Q: What does HSE12s give for a neutral potassium-site vacancy (site 1 of 2) in K₂TlSbCl₆ in R3 (30-atom simulation cell)?
A: The computed widest DOS gap near the Fermi level E_F is 2.435 eV and the computed gap between the highest occupied and lowest unoccupied levels is 0.000 eV.

In experiments on SiC (P63mc), the band gap is 3.2 eV (4H, scanning tunnelling spectroscopy).
Q: What does SG4 give for 4H-SiC in P63mc?
A: The computed widest DOS gap near the Fermi level E_F is 2.032 eV and the computed gap between the highest occupied and lowest unoccupied levels is 2.032 eV.

Experiment gives AlN (phase not stated) a band gap of 6.2 eV (298 K, second group's measurement, ±0.1 eV, optical absorption).
Task: estimate the DFT (PBEsol) result for AlN in P4₂/mnm.
Answer: computed widest DOS gap near the Fermi level E_F 3.747 eV and computed gap between the highest occupied and lowest unoccupied levels 3.747 eV

Q: What does WC give for ilmenite-type ZnSiO₃?
A: The computed widest DOS gap near the Fermi level E_F is 3.904 eV and the computed gap between the highest occupied and lowest unoccupied levels is 3.904 eV.

Task: estimate the hybrid DFT (HSE06) result for In substituting for Sr in double perovskite Sr2AlTaO6 in Fm-3m (1 in 8).
Answer: computed widest DOS gap near the Fermi level E_F 2.266 eV, computed gap between the highest occupied and lowest unoccupied levels 1.165 eV, net spin magnetic moment per cell 1 μ_B and maximum site-projected spin moment 0.491 μ_B

Task: estimate the DFT-LDA result for Mo₁₂S₁₅Br in R3.
Answer: computed widest DOS gap near the Fermi level E_F 0.521 eV and computed gap between the highest occupied and lowest unoccupied levels 0.000 eV

Task: estimate the HISS result for MnGa₂S₃Te in P1.
Answer: computed widest DOS gap near the Fermi level E_F 2.999 eV, computed gap between the highest occupied and lowest unoccupied levels 2.999 eV and maximum site-projected spin moment 4.507 μ_B

Task: estimate the HSE06+D3 result for Si₂SSe₃ in Cm.
Answer: computed widest DOS gap near the Fermi level E_F 3.167 eV and computed gap between the highest occupied and lowest unoccupied levels 3.167 eV

Task: estimate the DFT (r2SCAN) result for In substituting for Cd (site 1 of 4) in Cd6S5Se in R3 (1 in 12).
Answer: computed widest DOS gap near the Fermi level E_F 1.265 eV and computed gap between the highest occupied and lowest unoccupied levels 0.000 eV

Q: What does sX-LDA give for a bismuth dopant on a tin site in Ba₂CaSnSe₄ in P2/m (1 out of 4)?
A: The computed widest DOS gap near the Fermi level E_F is 1.237 eV, the computed gap between the highest occupied and lowest unoccupied levels is 0.222 eV, the net spin magnetic moment per cell is 1 μ_B and the maximum site-projected spin moment is 0.313 μ_B.

Task: estimate the hybrid DFT (HSE06) result for Bi substituting for As in Ag3AsSe4 in Pmn21 (1 in 4).
Answer: computed widest DOS gap near the Fermi level E_F 0.885 eV and computed gap between the highest occupied and lowest unoccupied levels 0.481 eV

Task: estimate the DFT (PBEsol) result for a lead dopant on a silver site (site 2 of 2) in Ag₂SbAlTe₄ in I-4 (1 out of 10).
Answer: computed widest DOS gap near the Fermi level E_F 0.237 eV and computed gap between the highest occupied and lowest unoccupied levels 0.000 eV

Q: What does DD-r2SCANH give for CaTeO4 in Pbcn?
A: The computed widest DOS gap near the Fermi level E_F is 6.188 eV and the computed gap between the highest occupied and lowest unoccupied levels is 6.188 eV.

Task: estimate the hybrid DFT (HSE06) result for a neutral copper self-interstitial in SrCuCrS₃ in P2₁/m (24-atom simulation cell) (remark: doubtful).
Answer: computed widest DOS gap near the Fermi level E_F 0.492 eV

Experimentally, Ga2Te5 (I4/m) has a smallest direct gap of 1.36 eV (film, optical absorption corrected for scattering).
Task: estimate the hybrid DFT (HSE06) result for a tin dopant on a tellurium site (4-fold site) in Ga₂Te₅ in I4/m (1 out of 20).
Answer: computed widest DOS gap near the Fermi level E_F 1.437 eV and computed gap between the highest occupied and lowest unoccupied levels 1.437 eV

Q: What does hybrid DFT (HSE06) give for a neutral O vacancy (5-fold site) in SrAuO2 in C2/m (24-atom cell)?
A: The computed widest DOS gap near the Fermi level E_F is 2.472 eV and the computed gap between the highest occupied and lowest unoccupied levels is 2.472 eV.

Task: estimate the rev-vdW-DF2 result for In₄Al₃P₄As₃ in P1.
Answer: computed widest DOS gap near the Fermi level E_F 0.916 eV and computed gap between the highest occupied and lowest unoccupied levels 0.916 eV

Task: estimate the DD-r2SCANH+SOC result for a sulfur dopant on a tellurium site (next to 1 Be) in BeCd₄Te₅ in Cm (1 out of 15).
Answer: computed widest DOS gap near the Fermi level E_F 1.808 eV and computed gap between the highest occupied and lowest unoccupied levels 1.808 eV

Task: estimate the mBEEF result for ScCuSe₂ in P2/m.
Answer: computed widest DOS gap near the Fermi level E_F 0.624 eV and computed gap between the highest occupied and lowest unoccupied levels 0.624 eV

Experimentally, undoped ZnS (phase not stated) has a band gap of 3.7 eV (bulk).
Q: What does hybrid DFT (HSE06) give for a ruthenium dopant on a zinc site (site 5 of 8) in ZnS in P3m1 (1 out of 24) (remark: doubtful)?
A: The computed widest DOS gap near the Fermi level E_F is 0.771 eV.

Experimentally, undoped AgInO2 (α, delafossite, R-3m) has a band gap of 1.92 eV.
Task: estimate the hybrid DFT (HSE06) result for a thallium dopant on an indium site in delafossite AgInO₂ in R-3m (1 out of 7).
Answer: computed widest DOS gap near the Fermi level E_F 1.406 eV and computed gap between the highest occupied and lowest unoccupied levels 1.406 eV

Q: What does GW (G0W0 from r2SCAN) give for Mg4SnSiO8 in P3m1?
A: The computed widest DOS gap near the Fermi level E_F is 5.689 eV and the computed gap between the highest occupied and lowest unoccupied levels is 5.689 eV.

Q: What does hybrid DFT (HSE06) give for a neutral mercury-site vacancy (site 1 of 2) in Cd₄Hg₂Se₅Te in P3m1 (48-atom simulation cell) (remark: doubtful: the run may have ended in a false, metastable or unconverged electronic or spin state)?
A: The computed widest DOS gap near the Fermi level E_F is 0.749 eV and the computed gap between the highest occupied and lowest unoccupied levels is 0.000 eV.

Task: estimate the hybrid DFT (HSE06) result for ThRhSb in F-43m.
Answer: computed widest DOS gap near the Fermi level E_F 1.189 eV and computed gap between the highest occupied and lowest unoccupied levels 1.189 eV